We ran r2SCAN+rVV10 on HfVTe4 [P2/m, no. 10] and found that its vertical distance between the top and bottom atoms of a layer is 3.57 Å, its interlayer d-spacing of the bulk is 6.64 Å and its nearest atom-pair distance across the interlayer gap is 3.87 Å.
We ran r2SCAN with HSE06 band edges on F on O's site in HgCdO2 [R-3m] (in equilibrium with the phases into which the crystal would decompose) (remark: further charges may be stable) and found that its defect formation enthalpy with the Fermi energy at midgap is 0.54 eV.
When Ga on Ti's site next to a vacancy of O in rutile TiO2 [P42/mnm] is calculated with r²SCAN (remark: sensitive to the host's soft mode), the pair binding energy (positive = bound) for Ga_Ti (q = -1) + v_O (q = +2) -> (Ga_Ti-v_O) (q = +1) is 0.25 eV.
We ran r²SCAN on the (100) face of ordered Cd0.2Zn0.8O [I-4m2, no. 119] (terminated by CdZn4O5 over CdZn4O5, from the bulk band edges) and found that its E_vac − E_CBM is 5.24 eV.
When the (031) surface of Ge5Si11 [P1] (ending in Ge5Si11 over Ge5Si11, from the bulk band edges) is calculated with HSE, the E_vac − E_CBM is 4.06 eV.
We ran r2SCAN+rVV10 with HSE06 band edges on a S_Cd center in ordered CdSe0.75S0.25 [Pmn2_1, no. 31] (site at 0 0.83 0.48, multiplicity 2, Wyckoff letter a) (remark: further charges may be stable) and found that its ZPL position for electron capture by a center of charge +1 is 1.23 eV, its lattice relaxation energy for electron capture by the +1 charge state is 0.46 eV, its average phonon energy for electron capture in charge state +1 is 25 meV, its classical NMP barrier (e⁻ capture, initial charge state +1) is 0.32 eV, its PL band maximum ħω_max for radiative capture of a CBM electron in charge state +1 is 0.77 eV and its full width at half maximum of the emission band at 300 K for electron capture at charge +1 is 0.38 eV.
We ran HSE on the (101) surface of chalcopyrite BeSiAs2 [I-42d] (ending in half a plane of As over Be, from the bulk band edges) and found that its E_vac − E_VBM is 5.09 eV.
We ran r²SCAN on the (110) surface of zinc-blende GaP [F-43m] (ending in GaP over GaP, from the bulk band edges) and found that its E_vac − E_VBM is 5.51 eV. When it is measured, the ionisation energy is 6.01 eV ((110) face).